Simulation summary

| Compound | Symmetry | System | experiment | Theory | Remark | Computed bandgap [eV] |
|---|---|---|---|---|---|---|
| rhombohedral ordered Ge0.75Si0.25O2 | R-3 | (10-10) in-plane biaxial strain of -1% | - | r2SCAN meta-GGA | - | 2.60 |
| rhombohedral LiAgTa2O6 | R3 | (0001) biaxial strain, ε_∥ = -3%, ε_⊥ = 0 | - | DFT-LDA | - | 2.15 |
| Hg2SbCl | R3m | - | - | revPBE+D3(BJ) | - | 0.00 |
| monoclinic ScGa2AlO6 | Cm | under an applied pressure of 2.5 GPa | - | HSE06 hybrid DFT | - | 4.61 |
| hexagonal MoP | P-6m2 | -0.8% [0001] uniaxial strain | unstrained MoP (P-6m2): band gap = 0 eV (a metal, no gap) | DFT-LDA | - | 0.00 |
| CuBiSe2 | R-3m | - | - | HSEsol | - | 0.54 |
| orthorhombic CaZn3O4 | Amm2 | (010) in-plane biaxial strain of +1% | - | HSE06@PBE | - | 2.80 |
| zinc-blende InSb | - | - | band gap = 0.18 eV (cubic, 300 K) | HSE06+D3(BJ)-ATM+SOC | - | 0.15 |
| trigonal WMoSe3Te | P3m1 | - | - | HSE06@PBE | doubtful: the step to a band edge, which was taken from another method's bands, may not hold here | 0.96 |
| trigonal ordered MoSe0.5Te1.5 | P3m1 | - | - | HSE06 hybrid DFT | - | 0.87 |
| hexagonal Li3As | P6_3/mmc | with the lattice vectors of Li3P | - | B3PW91 | - | 1.68 |
| monoclinic GeC3O8 | C2 | - | - | r2SCAN meta-GGA | - | 5.05 |
| cubic LiOsSn2O6 | Fm-3m | - | - | DFT (PBE) | - | 0.00 |
| tetragonal ScNbO4 | P-4m2 | - | ScNbO4 (P2/c): optical gap = 4.8 eV (from a fit with excitons, not a Tauc plot, at room temperature, by diffuse reflectance, on a powder) | r2SCAN meta-GGA | - | 2.30 |
| cubic Ba2ZrSnO6 | Fm-3m | - | BaZr0.5Sn0.5O3 (alloy, Pm-3m): band gap = 4.2 eV (UV-vis diffuse reflectance at room temperature) | DFT (PBEsol) | - | 4.04 |
| orthorhombic InGaAsP | Pmm2 | - | - | HSE06 hybrid DFT | - | 0.65 |
| 6H-RbMgF3 | - | (0001) in-plane biaxial strain of +1.2% | - | PBE0@PBE | - | 9.91 |
| 6H-SiC | P63mc | started as P63mc (form 2) | band gap = 3.0 eV (6H, UV-Vis-NIR transmission) | rev-vdW-DF2 | - | 2.05 |
| hexagonal Ba3N | P6_3/mcm | - | band gap = 0 eV (metallic, no gap) | PW91 | - | 0.00 |
| rhombohedral Sc2GaAlO6 | R3 | - | - | SCAN | - | 5.08 |
| rhombohedral ordered Ge0.5Si2.5N4 | R-3m | - | - | DFT (PBE) | - | 2.37 |
| orthorhombic Si3NbC4 | Cmmm | - | - | r²SCAN+rVV10 | - | 0.00 |
| WAl | P4/mmm | - | - | PBEsol+SOC | - | 0.00 |
| monoclinic CsLaAl2As2 | Pm | - | - | HSE06@PBE | doubtful: the step to a band edge, which was taken from another method's bands, may not hold here | 0.65 |